AsBi in R3m, #160, using the SbAs cell parameters
functional: LDA
density of states N(E) averaged over approximately EF ± 0.2 eV: 0.059 states/eV per atom

FeNi in R3̄m, #166
functional: PBE
density of states N(E) averaged over approximately EF ± 0.2 eV: 0.909 states/eV per atom
⟨vF⟩: 3.431 10⁵ m/s
spin polarisation in the vicinity of the Fermi level: -62.32 %
highest spin magnetic moment among all atomic sites: 2.549 μ_B
observed: Fe0.5Ni0.5 (alloy, Fm-3m): ordered moment = 2.6 μB (for Fe, neutron diffraction and magnetometry)

GeNi₂Si in Pmn2₁, #31, +2% biaxial strain parallel to (010)
functional: rSCAN
density of states N(E) averaged over approximately EF ± 0.2 eV: 0.312 states/eV per atom

L10 FePd in P4/mmm, at 10 GPa
functional: PBEsol
density of states N(E) averaged over approximately EF ± 0.2 eV: 0.578 states/eV per atom
⟨vF⟩: 4.881 10⁵ m/s
spin polarisation in the vicinity of the Fermi level: -56.01 %
highest spin magnetic moment among all atomic sites: 2.808 μ_B
observed: FePd (P4/mmm) at ambient pressure: ordered moment = 3.01 μB (for Fe, extrapolated from room temperature to 0 K, by neutron diffraction)

LiPdAl2 in Fm-3m
functional: PBE
density of states N(E) averaged over approximately EF ± 0.2 eV: 0.225 states/eV per atom
⟨vF⟩: 10.75 10⁵ m/s

Pt3PdGeSi3 in Pm
functional: r2SCAN
density of states N(E) averaged over approximately EF ± 0.2 eV: 0.242 states/eV per atom

BNb₄PS₂ in P3̄m1, #164
functional: LDA
density of states N(E) averaged over approximately EF ± 0.2 eV: 0.512 states/eV per atom

Ti3VSi4 in Pmmm
functional: PBEsol
density of states N(E) averaged over approximately EF ± 0.2 eV: 0.650 states/eV per atom

CsCl-type RuSi, -3% [001] uniaxial strain
functional: r2SCAN
remark: doubtful
density of states N(E) averaged over approximately EF ± 0.2 eV: 0.111 states/eV per atom

NbP in P6̄m2, #187
functional: PBEsol
density of states N(E) averaged over approximately EF ± 0.2 eV: 0.250 states/eV per atom
⟨vF⟩: 3.230 10⁵ m/s
isotropic shear modulus μ (Hill approximation): 120.3 GPa
VRH-averaged elastic modulus E: 300.6 GPa
total-energy difference E − E_I41md: 11.13 meV/atom
ν (Hill average): 0.250

Al₂CoNi in Pm, #6, +1.6% biaxial strain parallel to (001)
functional: PBE
density of states N(E) averaged over approximately EF ± 0.2 eV: 0.643 states/eV per atom
spin polarisation in the vicinity of the Fermi level: -15.58 %
highest spin magnetic moment among all atomic sites: 0.528 μ_B

AuSb₄ in C2/c, #15
functional: r2SCAN
density of states N(E) averaged over approximately EF ± 0.2 eV: 0.461 states/eV per atom